Calculated properties

DFT (PBE) predicts that Ti2HfCN2 (#164) has an average DOS within approximately ±0.4 eV of the Fermi level of 0.325 states/eV per atom.
r2SCAN meta-GGA gives TiTaAl6 (#65) an average DOS within approximately ±0.4 eV of the Fermi level of 0.298 states/eV per atom.
r2SCAN meta-GGA predicts that YPtIn (#157) has a length of lattice vector a of 7.643 Å and a c-axis lattice parameter of 3.862 Å.
DFT (PBEsol) gives the (11-20) surface of Al3AsSb2 (P3m1) (10.6 Å film) a computed min. direct gap of 0.756 eV.
PW91 predicts that a (100) slab of PtNiSiGe (#4) (10.8 Å thin film) has a work function of 4.69 eV.
DFT (PBE) gives the point defect Au_Cu in Cu2Al3 (#166) (doped with 12.5% gold) a length of lattice vector a of 2.862 Å, a c-axis lattice parameter of 31.12 Å, an average bond length at the dopant site (12 nearest neighbors) of 2.766 Å and a relative change in volume per atom of 2.337 %.
DFT-LDA gives a (001) slab of β-ruthenium tetraphosphide (#2) (11.7 Å thin film) (remark: doubtful: it includes the strain energy of another functional's geometry) a surface energy γ of 1.88 J/m².
r2SCAN meta-GGA gives Mg6CdHgF16 (C2/m) an enthalpy of formation of -3.38 eV per atom.
PBE+D3(BJ) predicts that a nanosheet of CuZnAsBr (#160) (1-layer) (remark: doubtful) has a work function of 4.98 eV.
r2SCAN meta-GGA gives the point defect La_Sr (site 2 of 3) in Sr3ZrTiRuO9 (#156) (doped with 11.1% lanthanum) an average DOS within approximately ±0.4 eV of the Fermi level of 0.177 states/eV per atom, a degree of spin polarisation around EF of -98.69 %, a net spin magnetic moment per cell of 5 μB and a largest local spin magnetic moment μ_spin of 0.968 μB.
r2SCAN meta-GGA predicts that a (110) slab of zinc blende indium antimonide (#216) (4.6 Å thin film) has an EA of 3.70 eV. Experiment gives the (110) surface of InSb (F-43m) an electron affinity of 4.59 eV (single crystal, (110) face, photoelectric threshold minus gap).
vdW-DF-C09 predicts that a nanosheet of InSbSe3 (#12) (1-layer) has a work function of 5.60 eV.
DFT (PBEsol) gives a (11-20) slab of CuZnSTe (#160) (7.6 Å thin film) a computed min. direct gap of 0.350 eV.
revTPSS gives TiWAl6 (P4/mmm) an average DOS within approximately ±0.4 eV of the Fermi level of 0.350 states/eV per atom.
PBE+D3(BJ) predicts that indium monosulfide (InS) (#160) has an enthalpy of formation of -0.59 eV per atom. In experiments on InS (Pnnm), the formation enthalpy is -138.1 kJ/mol (298.15 K).
DFT (PBEsol) gives CsK3S6 (#8) an enthalpy of formation of -0.85 eV per atom.
DFT-LDA predicts that the point defect Mg_Si (site 3 of 5) in Sn3Si5 (#156) (1 out of 20) has an average DOS within approximately ±0.4 eV of the Fermi level of 0.137 states/eV per atom.
PW91 predicts that CaFeCoAs2 (#119) has an average DOS within approximately ±0.2 eV of the Fermi level of 0.541 states/eV per atom.
HSE06 hybrid DFT predicts that a nanosheet of Ge4H (H → Cl in the outermost H layer) has a computed band gap of 0.86 eV.
HSE06@PBE gives a (010) slab of InGaN2 (#26) (11.8 Å thin film) a computed min. direct gap of 1.278 eV. Experimentally, In0.5Ga0.5N (alloy, wurtzite, P63mc) has a band gap of 1.75 eV (film, 295 K, optical absorption).
DFT (PBEsol) gives a (100) slab of Sn2CGe (#31) (7.8 Å thin film) an EA of 4.16 eV.
DFT (PBE) predicts that the (111) surface of diamond cubic Si (Fd-3m) (9.4 Å film, hydrogen-capped) has an EA of 3.67 eV.
DFT (PBEsol) predicts that Si2GeSn (#156) (remark: doubtful) has an average DOS within approximately ±0.2 eV of the Fermi level of 0.055 states/eV per atom.
DFT (PBEsol) predicts that a (110) slab of Sc3InN4 (#123) (4.5 Å thin film) has an EA of 2.74 eV.
r2SCAN meta-GGA gives a (001) slab of iron(III) tantalate (FeTaO4) (#14) (5.1 Å thin film) (remark: not the ground state) a magnetic moment per atom of 0.83 μB/atom.
DFT (PBE) gives Si2GeN4 (#11) a mean atomic volume of 11.4 A^3/atom.
PBE+D3 gives As substituting for S (site 7 of 7) in Sn4S7Se (Pm) (1 in 14) (remark: doubtful: it includes the strain energy of another functional's geometry) a ΔE_sub of 1.72 eV.
DFT (PBEsol) gives a nanosheet of As4Se3S3 (remark: doubtful) an EA of 3.87 eV.
PBE+D3(BJ) predicts that a (001) slab of germanium dioxide (GeO2) (#141) (9.1 Å thin film) has a computed band gap of 0.00 eV. Experimentally, bulk GeO2 (rutile, P42/mnm) has a band gap of 4.68 eV.
DFT (PBE) gives a (100) slab of HfNi2GaAs (#107) (7.6 Å thin film) a ⟨dNN⟩ of 2.380 Å, a separation of the film's two opposite outermost atomic planes of 6.353 Å and a minimum distance between any two atoms of 2.284 Å.
PW91 predicts that orthorhombic platinum silicide (#62) has a mean atomic volume of 15.6 A^3/atom. Measurements on it find a volume of 14.95 Å³/atom (diffraction).
PET-MAD-S 1.6 (machine-learned potential) predicts that a (001) slab of LiAgF4 (#14) (12.1 Å thin film) has a surface energy γ of 0.24 J/m².